DFT results

When Mg₂Ni₂H [P4/mmm] is calculated with r²SCAN, the volume per atom is 11.5 Å³/atom. We ran HSE on Ag₂SiTe₃ [Imm2] and found that its calculated band-gap energy is 0.00 eV. When Ti₂CN [Fd3̄m] is calculated with GGA-PBE, the theoretical density is 5.12 g cm⁻³, the energy relative to the most stable decomposition products is -14 meV atom⁻¹, the atomization energy per atom is 7.23 eV atom⁻¹ and the electronic DOS g(EF) is 0.34 per eV per atom. Experiment gives Ni3(SeO3)3·H2O (P-1) a volume of 12.18 Å³/atom (diffraction). When Ni₃(SeO₃)₃·H₂O [P1̄] is calculated with r2SCAN+U, the volume per atom is 12.3 Å³/atom. We ran HSE06 with spin-orbit coupling on Ca₂NI [P6₃/mmc] and found that its difference between the minimum direct gap and the fundamental gap (HSE06+SOC) is 0.04 eV. We ran r²SCAN on AgBS2 [I-42d] and found that its volume per atom is 16.1 Å³/atom. We ran r2SCAN+rVV10 on CaNi₂GeAs [P4/nmm] and found that its volume per atom is 16.1 Å³/atom. When double half-Heusler Ti₂FeNiSb₂ is calculated with r²SCAN, the net spin moment is 0.00 μB/atom. We ran DD-r2SCANH on CaBeO₂ [P3₁21] and found that its calculated band-gap energy is 8.51 eV. When Li₃Mn₆As₅ [Imm2] is calculated with r²SCAN, the net spin moment is 0.01 μB/atom. We ran HSE on RbPoF₅ [I4mm] and found that its calculated band-gap energy is 6.53 eV. We ran r2SCAN+U+V on Ba2MnIF5 [Immm] (element: Mn) and found that its mean r2SCAN linear-response U is 4.87 eV and its metal–ligand ⟨V⟩ (LR, r2SCAN) is 1.75 eV. We ran GGA-PBE on BaRhSF [P4/nmm] and found that its formation energy per atom is -1.92 eV atom⁻¹. In the lab, AgCoF5 (C2/c) shows a volume of 13.41 Å³/atom (293 K, diffraction). We ran r2SCAN+U on AgCoF₅ [P1̄] and found that its volume per atom is 13.6 Å³/atom. Measurements on NiO (Fm-3m) find a Néel temperature of 523 K (bulk). When nickel oxide [P3̄m1] (transition: Néel) is calculated with r2SCAN linear response, Monte Carlo, the Néel temperature from linear-response theory is 454 K. When Cr5O8 [F-43m] is calculated with r²SCAN, the maximum magnetic moment on an individual atom is 2.26 μ_B, the saturation magnetic polarisation Js is 0.67 T and the energy by which FM order is favored over the best competing order is -25 meV per magnetic atom. We ran LAK on Li₆AlP₃ [Imm2] and found that its volume per atom is 15.1 Å³/atom. When Sr₆Bi₂O₉ [P2] is calculated with r²SCAN, the formation energy per atom is -2.44 eV atom⁻¹. When RbCuF₄ [P4/mbm] is calculated with r²SCAN, the calculated band-gap energy is 1.27 eV. When GeI₃ [R3̄] is calculated with rev-vdW-DF2, the volume per atom is 41.9 Å³/atom. We ran r2SCAN+U on RbMo₃F₆ [C2/m] and found that its maximum magnetic moment on an individual atom is 2.08 μ_B, its saturation magnetic polarisation Js is 0.00 T and its energy by which FM order is favored over the best competing order is -200 meV per magnetic atom. When Pr2CoAlO6 [R-3] is calculated with r2SCAN, under hydrostatic pressure, the bulk modulus from hydrostatic compression is 208 GPa. When Ba₃Mn₂O₅Br [P4/mmm] is calculated with r2SCAN+rVV10, the theoretical density is 5.78 g cm⁻³, the energy relative to the most stable decomposition products is -22 meV atom⁻¹, the atomization energy per atom is 5.29 eV atom⁻¹ and the electronic DOS g(EF) is 0.07 per eV per atom. We ran r2SCAN+U on Rb₂FeI₃Br [P2] (remark: the magnetic order is undecided) and found that its net spin moment is 0.57 μB/atom.